fcc Cu (110) surface, 10.1 Å thick film / PBE / calculated band gap 0.00 eV [experiment: bulk Cu (Fm-3m): band gap = 0 eV (a metal, no gap)]
K2NiAs2 (Cmcm) / HSE06 / calculated band gap 1.47 eV
ordered Al1.5In0.5O3 (Cm) / HSE06@PBE / calculated band gap 4.79 eV
zabuyelite (Li2CO3), (001) facet, 8.7 Å thick film / PBE / calculated band gap 5.01 eV [experiment: bulk Li2CO3 (C2/c): optical gap = 7.5 eV (roughly, between 7.1 and 7.6 eV by the onset's assumed shape, at 295 K, by reflection electron energy loss spectroscopy)]
Ir1 Ni1 Si2 (110) surface (Pmm2), 8.9 Å thick film / PBEsol / calculated band gap 0.00 eV
Cd1 Pb4 S1 Te4 (11-20) surface (R3m), 6.6 Å thick film / PBEsol / calculated band gap 0.23 eV
Al3P2As (Imm2), (010) surface, 5.9 Å film / PBE / calculated band gap 0.23 eV
fcc LaH3 / r²SCAN / calculated band gap 0.15 eV [experiment: optical gap = 1.87 eV]
t-ZrO2 (100) surface, 7.2 Å thick film / PBE / calculated band gap 3.39 eV [experiment: bulk ZrO2 (tetragonal, P42/nmc): band gap = 5.8 eV]
ordered Sn0.5Ge0.5Bi2Te4 (Cm), 2D form, 1L nanosheet / PBEsol+D3(BJ) / calculated band gap 0.26 eV
alpha-quartz GeO2 (P3121) / GW (G0W0 from PBEsol) / calculated band gap 5.72 eV [experiment: band gap = 6.6 eV (hexagonal, quartz type)]
orthorhombic Sb2Se3 / HSE06@PBE / calculated band gap 1.26 eV [experiment: band gap = 1.2 eV (orthorhombic)]
ordered CdS0.2Se0.4Te0.4 (Cm) / GLLB-SC / calculated band gap 1.05 eV
PbSiGe2 (Pmn21) / PBEsol / calculated band gap 0.00 eV
Ga1 Li1 S2 (P3m1) / PBE / calculated band gap 0.65 eV [experiment: Ga1 Li1 S2 (orthorhombic Pna21): band gap = 4.15 eV (single crystal, optical absorption)]
ilmenite-type MgSnO3 (R-3), (0001) surface, 18.8 Å film / HSE06@PBE / calculated band gap 4.53 eV [experiment: MgSnO3 (phase not stated): optical gap = 3.38 eV (film, direct allowed, spray-deposited from 1:1 Mg:Sn solution, annealed at 500 C, Tauc plot)]
antifluorite Mg2Ge (Fm-3m) / HSE06@PBE / calculated band gap 0.57 eV [experiment: band gap = 0.57 eV (0 K, indirect)]
Bi1 Sb1 Se1 Te2 (C2/m), 2D form, 3 layers thick / PBE0@PBE / calculated band gap 0.92 eV
HfO2 (Pca21), (100) surface, 10.4 Å film / SCAN / calculated band gap 4.57 eV [experiment: bulk HfO2 (phase not stated): band gap = 6.0 eV]
Cd4Se2TeS (Pm) / HSE06@PBE / calculated band gap 0.93 eV
ScGaN2 (P3m1) / HSE06 / calculated band gap 3.29 eV
C1 V2 (10-10) surface (P-3m1), 9.9 Å thick film / PBE / calculated band gap 0.00 eV [experiment: bulk VC0.5 (alloy, orthorhombic, Pbcn): band gap = 0 eV (a metal, no gap)]
TaNO (C2/m), (100) surface, 12.4 Å film / PBEsol / calculated band gap 2.22 eV [experiment: bulk TaNO (C2/m): band gap = 2.03 eV (powder, optical)]
BaCaGa4P4 (P-3m1), (11-20) surface, 3.9 Å film / revPBE / calculated band gap 0.80 eV
1T-SnSe2 (P-3m1) / LAK / calculated band gap 0.94 eV [experiment: band gap = 1.2 eV (300 K, optical absorption)]
ordered GeS0.5Se0.5 (P21/m) / LDA / calculated band gap 0.85 eV [experiment: GeS0.5Se0.5 (alloy, Pnma): band gap = 1.28 eV (optical absorption)]
matlockite-type PbFBr, 2D form, 2 layers thick / rev-vdW-DF2 / calculated band gap 2.74 eV
wurtzite GaSb (10-10) surface (P63mc), 14.9 Å thick film / PBEsol+D3(BJ) / calculated band gap 0.45 eV [experiment: GaSb (P63mc): band gap = 0.84 eV (nanostructure, monochromated valence EELS onset)]
Br3 Cs2 I3 Sn1 (Fmm2) / PBE0 / calculated band gap 1.90 eV [experiment: Br3 Cs2 I3 Sn1 (cubic, Fm-3m): band gap = 1.43 eV]
ordered CuIn0.5Ga0.5O2 (10-10) surface (P-3m1), 8.2 Å thick film / rSCAN / calculated band gap 0.58 eV
Hf2Zr2Se3S5, sheet / HSE06@PBE / calculated band gap 1.69 eV
Al3 Cu1 Ir1 Ni1 (110) surface (P4mm), 6.3 Å thick film / PBE / calculated band gap 0.00 eV